{"formula": "Ag3AuCu2Sn2", "sg": "Amm2", "case": "at 5 GPa", "xc": "GGA-PBE", "theoretical energy band gap [eV]": 0.00}
{"formula": "HfNbN2", "sg": "P-6m2", "case": "+2% uniaxial strain along [11-20]", "xc": "SevenNet-0 (machine-learned potential)", "lowest optical phonon frequency at Γ (imaginary shown as negative) [cm^-1]": 110.7}
{"formula": "In2GaP3", "sg": "P3m1", "case": "+1.5% uniaxial strain along [0001]", "xc": "GW (G0W0@PBE)", "theoretical minimum vertical band gap [eV]": 1.155}
{"formula": "TiSiC2", "sg": "P6_3mc", "xc": "PET-MAD-S 1.6 (machine-learned potential)", "E_f [eV/atom]": -0.26}
{"formula": "SiI3", "sg": "C2/m", "xc": "rev-vdW-DF2", "remark": "without LO-TO splitting", "maximum zone-center phonon frequency (no LO-TO splitting) [cm^-1]": 482}
{"formula": "Nb3Mo3AgAl", "sg": "Pmm2", "case": "+2.4% uniaxial strain along [010]", "xc": "r²SCAN", "volume [A^3/atom]": 16.7}
{"formula": "ordered MoSe1.5Te0.5", "sg": "P3m1", "case": "-0.5% biaxial strain in the (0001) plane", "xc": "PBE+D3(BJ)", "direction-averaged hole mass mh (harmonic mean) [m_e]": 1.252, "ΔE vs. the undeformed cell [meV/atom]": 0.723, "half-trace of the in-plane stress tensor (compression negative) [GPa]": -1.028}
{"formula": "YAl3O6", "sg": "C2/m", "case": "+0.75% biaxial strain in the (001) plane", "xc": "MACE-MPA-0 (machine-learned potential)", "ΔE vs. the undeformed cell [meV/atom]": 1.335, "half-trace of the in-plane stress tensor (compression negative) [GPa]": 2.431}
{"formula": "Co5Ni2SiGe3", "sg": "P-6m2", "case": "at 6 GPa", "xc": "GGA-PBEsol", "a [Å]": 3.852, "c-axis length [Å]": 9.649, "crystal density [g/cm³]": 8.812, "avg. NN distance rNN [Å]": 2.282, "shortest bond length from Si to its first coordination sphere [Å]": 2.224, "maximum first-shell bond length around silicon [Å]": 2.519}
{"formula": "Al5InWO12", "sg": "P1", "case": "+1% biaxial strain in the (001) plane", "xc": "HSE06@PBE", "theoretical energy band gap [eV]": 4.75}
{"formula": "rock-salt SnSe", "sg": "Fm-3m", "experimental value": "volume 27.27 Å³/atom (diffraction)", "xc": "LDA", "volume [A^3/atom]": 25.7}
{"formula": "BiGa2N3", "sg": "P3m1", "xc": "PET-OMat-S (machine-learned potential)", "volume [A^3/atom]": 14.5}
{"formula": "B31 NiSi", "case": "+3.38% shear strain between [100] and [010]", "xc": "LDA", "average DOS within approximately ±0.2 eV of the Fermi level [states/eV per atom]": 0.291}
{"formula": "Ge", "experimental value": "volume 22.63 Å³/atom (298 K, diffraction)", "xc": "GGA-PBE", "volume [A^3/atom]": 23.8}
{"formula": "wurtzite AlSb", "experimental value": "AlSb (F-43m): Young's modulus 83 GPa (polycrystal, 298 K); AlSb (zincblende, F-43m): shear modulus 31.1 GPa (isotropic polycrystal average)", "xc": "GGA-PBEsol", "Hill shear modulus [GPa]": 28.00, "Hill Young's modulus EH [GPa]": 71.60, "energy difference ΔE with respect to the I-4m2 phase [meV/atom]": -159.3}
{"formula": "BiIn3O6", "sg": "R3", "xc": "MACE-MPA-0 (machine-learned potential)", "volume [A^3/atom]": 14.1}
{"formula": "PtAs2O6", "sg": "P-31m", "xc": "WC", "remark": "without LO-TO splitting", "maximum zone-center phonon frequency (no LO-TO splitting) [cm^-1]": 532}
{"formula": "Y2HfTiO7", "sg": "Cm", "case": "-1% biaxial strain in the (010) plane", "xc": "GW (G0W0@PBE)", "theoretical energy band gap [eV]": 6.03}
{"formula": "NaBiTi2O6", "sg": "P4/mmm", "xc": "PBE+U", "remark": "doubtful", "direction-averaged hole mass mh (harmonic mean) [m_e]": 1.477}
{"formula": "HfVTe4", "case": "2D sheet", "xc": "HSEsol", "remark": "doubtful: this k-mesh is coarse for a metal", "vacuum work function [eV]": 5.22}
{"formula": "PtPd2NiGe2", "sg": "P-4m2", "xc": "LAK", "average DOS within approximately ±0.2 eV of the Fermi level [states/eV per atom]": 0.174}
{"formula": "19H-SiC", "experimental value": "volume 10.34 Å³/atom (diffraction)", "xc": "non-SCC DFTB (tight binding)", "volume [A^3/atom]": 10.5}
{"formula": "rock-salt CsCl", "sg": "Fm-3m", "experimental value": "volume 43.24 Å³/atom (diffraction)", "xc": "PBE+D3(BJ)", "volume [A^3/atom]": 42.3}
{"formula": "ordered Cd0.5Zn0.5O", "sg": "P-4m2", "xc": "LDA", "E_f [eV/atom]": -1.34}